When Si<sub>5</sub>C<sub>3</sub> (I-42m, #121) (uniaxial strain ε = -1.5% along [001]) is calculated with Tersoff (force field), the ΔE vs. the undeformed cell is 1.663 meV/atom and the tension-positive uniaxial stress is -2.832 GPa.

When GeSi<sub>3</sub> (P-6m2, #187) (-3% (0001) biaxial strain) is calculated with PET-MAD-S 1.6 (machine-learned potential), the atomic volume is 19.8 Å³ per atom.

When barium zincate (Cmcm, #63) (+3% (010) biaxial strain, out-of-plane dimension fixed) is calculated with rSCAN, the calculated minimum vertical band gap is 2.553 eV.

When Ag2HgSiSe3Te (Cm) (+0.75% biaxial strain in the (001) plane) is calculated with r2SCAN, the maximum first-shell Se–neighbour separation r<sub>max</sub> is 2.789 angstrom and the out-of-plane strain normal to (001) is -1.031 %.

When zinc monoantimonide (P-1, #2) is calculated with PBEsol, the atomic volume is 25.1 Å³ per atom. Experiment gives ZnSb (Pbca) a volume of 24.41 Å³/atom (diffraction).

We ran AM05 on W2Pt (I4/mcm) and found that its E<sub>form</sub> is 0.15 eV atom⁻¹.

We ran r2SCAN on CuHg2GaTe4 (I-42m) and found that its atomic volume is 31.2 Å³ per atom.

When Pb3As4 (P-43m) is calculated with PET-OMAD-S (machine-learned potential), the C<sub>11</sub> is 62.43 GPa, the C<sub>12</sub> is 41.72 GPa and the C<sub>44</sub> is -94.42 GPa.

When WCu4 (I4/m) is calculated with r2SCAN+SOC, the atomic volume is 12.4 Å³ per atom.

When Ca<sub>2</sub>OTe (P4/nmm, #129) is calculated with PBEsol, the minimum optical phonon frequency ω<sub>min</sub> at the Γ point (imaginary modes negative) is 58.94 1/cm, the ε<sub>∞</sub> (isotropic average) is 5.881 and the long-wavelength index of refraction (isotropic average) is 2.425.

When In<sub>4</sub>Al<sub>3</sub>P<sub>7</sub> (R3m, #160) is calculated with r2SCAN, the atomic volume is 23.4 Å³ per atom.

We ran optB86b-vdW on Pd<sub>5</sub>AuAg<sub>2</sub> (P2/m, #10) and found that its DOS near E<sub>F</sub> (about ±0.2 eV) is 1.112 states/eV per atom.